First-principles data

compound	space group	system	observed	method	result
ordered In0.625Al0.375N	P3m1, No. 156	-	-	PET-MAD-S 1.6 (machine-learned potential)	heat of formation -0.58 eV/atom
cubic boron arsenide	F-43m, No. 216	ε_biax = -2.4% in the (001) plane	unstrained BAs (cubic (zinc blende), F-43m): band gap = 1.82 eV (single crystal, 300 K, UV-visible absorption)	GFN1-xTB (tight binding)	calculated band gap Eg 0.95 eV
ordered GaSe0.5S0.5	P-3m1, No. 164	P-3m1 atomic arrangement with 17% mixed pairs	-	PBE+D3(BJ)	heat of formation -0.64 eV/atom
ordered LiTa0.5Nb0.5Se3	R3, No. 146	-	-	DFT-PBE	CBM effective mass 0.35 m₀
PtZrS4	P2/m, No. 10	(100)-plane biaxial strain: +1.6%, cell clamped out of plane	-	r2SCAN+D3(BJ)-ATM	E_strained − E_unstrained 5.177 meV/atom; ⟨σ∥⟩ (tension positive) 2.407 GPa
tau-boride Ni21Hf2B6	-	-	-	DFT-PBE	heat of formation -0.39 eV/atom
SnPbSSe	-	sheet	-	DFT (LDA)	calculated minimum vertical band gap 0.835 eV
CoSi	Fm-3m	-	CoSi (P213): density = 6.56 g/cm³ (300 K)	DFT-PBEsol	ρ_calc 5.899 g/cc; average nearest-neighbour interatomic distance 2.305 Å; cell length a 4.610 Å; minimum Co–neighbor distance d_min 2.305 Å